Simulation summary

ε-Fe, +0.75% (10-10) biaxial strain / GGA-PBE (remark: doubtful; without LO-TO splitting) / highest Γ-point phonon frequency 310 cm^-1
SrHgAsBr (space group No. 25) / GGA-PBE / ΔH_f -0.9 eV atom⁻¹
Li2GaVO4 (space group C2/m) / PET-OMat-S (machine-learned potential) / mean atomic volume 9 A^3/atom
LaLuAl2O6 (space group No. 155) / HSE06@PBE / calculated smallest direct gap 7.105 eV
L12 WCo3 / GGA-PBE / density of states N(E) averaged over approximately E_F ± 0.2 eV 0.702 states/eV per atom / ⟨v_F⟩ 2.323 10⁵ m/s / spin polarisation in the vicinity of the Fermi level -12.92 % / highest spin moment of any atom 0.290 μB
ordered Cd0.5Zn0.5S (space group No. 156) / GGA-PBEsol / calculated E_g 1.3 eV
ZrPtS4 (space group No. 10) / vdW-DF-C09 (remark: doubtful: it includes the strain energy of another functional's geometry) / ΔH_f -1.1 eV atom⁻¹
CoAl (space group No. 221), in the unit cell of RuAl / LDA (VWN) / net spin moment 0.0 Bohr magnetons per atom
CaGa2PbO6 (space group No. 148), pressurized to 3 GPa / GGA-PBEsol (remark: doubtful) / direction-averaged hole mass m_h (harmonic mean) 2.300 m_e
MgTaNbO6 (space group No. 102), +1.5% (001) biaxial strain / GGA-PBEsol / energy difference ΔE with respect to the unstrained lattice 4.702 meV/atom / half-trace of the in-plane stress tensor (compression negative) 4.681 GPa
rock-salt CdS (space group No. 225) / LAK / Voigt–Reuss–Hill shear modulus 33.14 GPa / Hill-averaged Young's modulus 86.19 GPa / energy relative to wurtzite 133.4 meV/atom / ν_H 0.300 / polycrystalline longitudinal sound velocity 4.557 km/s; vs experiment: CdS (P63mc): Young's modulus 42 GPa, Poisson's ratio 0.364 (isotropic average of measured elastic constants), longitudinal speed of sound 4.5 km/s (single crystal, 300 K, piezoelectrically active mode); CdS (hexagonal, P63mc): shear modulus 15 GPa (293 K, polycrystal average from single-crystal data)
NaBiH6 (space group No. 148), -1.5% (0001) biaxial strain / GGA-PBEsol (remark: doubtful) / density of states N(E) averaged over approximately E_F ± 0.2 eV 0.077 states/eV per atom
NaGa4 (space group No. 139), +0.5% axial strain in the [001] direction / AM05 / lowest zone-centre optic mode frequency (negative when imaginary) 52.09 cm^-1
B2 TiRu (space group Pm-3m) / MACE-MPA-0 (machine-learned potential) (remark: without LO-TO splitting) / highest Γ-point phonon frequency 209 cm^-1
ZrGeO4 (space group No. 4) / SevenNet-0 (machine-learned potential) (remark: doubtful: it relaxed to a cell whose proportions differ from the given one's by over 8%) / mean atomic volume 11 A^3/atom; vs experiment: ZrGeO4 (I41/a): volume 10.41 Å³/atom (diffraction)
ordered Ge0.9Si0.1 (space group No. 160), +1.2% (0001) biaxial strain / Tersoff (force field) / energy difference ΔE with respect to the unstrained lattice 3.674 meV/atom / half-trace of the in-plane stress tensor (compression negative) 2.153 GPa
BeHgZn6S8 (space group No. 156) / GGA-PBE / calculated E_g 1.3 eV
Ni3Al4 (space group No. 12) / GGA-PBE / mean atomic volume 14 A^3/atom
C15 RbBi2 / GGA-PBE (remark: doubtful: the k-mesh, or the interpolation on it, may be too coarse) / density of states N(E) averaged over approximately E_F ± 0.2 eV 0.671 states/eV per atom
ordered Sn0.2Si0.8C (space group No. 160), [1-100]–[0001] shear strain: +6.75% / GGA-PBEsol / calculated E_g 0.8 eV
T-La2CuO4 (space group No. 139), +1% axial strain in the [001] direction / r²SCAN / mean strain normal to the load axis -0.289 %
GeBiSbTe4 (space group No. 160), +1.6% (0001) biaxial strain / rVV10 / cell length a 4.472 Å / cell parameter along the c axis 40.18 Å / mass density 6.543 g/cc / ⟨d_NN⟩ 3.083 Å / shortest bond length from Bi to its first coordination sphere 3.123 Å / longest Bi bond length in the first coordination shell 3.392 Å
In7GaAsSb7 (space group R3m), -2.4% uniaxial strain along [0001] / PET-OMat-S (machine-learned potential) / mean atomic volume 34 A^3/atom
NiCoN2Cl2 (space group No. 38), in the unit cell of NiZnN2Cl2 / rev-vdW-DF2 / ⟨d_NN⟩ 1.950 Å / average distance from the Co site to its 2 nearest neighbors 1.811 Å
CoPt7Ni6 (space group No. 12) / MACE-MPA-0 (machine-learned potential) / mean atomic volume 13 A^3/atom
TaNbAsBi (space group No. 44) / GGA-PBE / ΔH_f -0.1 eV atom⁻¹
Zr5Al2C3 (space group No. 166) / SevenNet-l3i5 (machine-learned potential) / lowest zone-centre optic mode frequency (negative when imaginary) 53.40 cm^-1
Sc2InGaS6 (space group No. 164) / GGA-PBE / mass density 3.393 g/cc / ⟨d_NN⟩ 2.540 Å / cell length a 4.119 Å / cell parameter along the c axis 15.55 Å / d_avg (S site to first-shell neighbours) 2.595 Å
W3MoS4Se4 (space group Pm), +1.5% uniaxial strain along [010], other dimensions held / GGA-PBE / direction-averaged hole mass m_h (harmonic mean) 0.752 m_e
Cd3Mg4S4Se3 (space group No. 160), biaxially strained by +2.4% in the (11-20) plane, cell otherwise fixed / GGA-PBEsol / ⟨d_NN⟩ 2.535 Å / shortest bond length from Se to its first coordination sphere 2.582 Å / longest Se bond length in the first coordination shell 2.679 Å
ZnSiN2 (space group No. 14), -1% (001) biaxial strain / LDA / calculated E_g 3.6 eV
LuYTa2O8 (space group No. 3) / GGA-PBEsol / average distance from the Y site to its 6 nearest neighbors 2.295 Å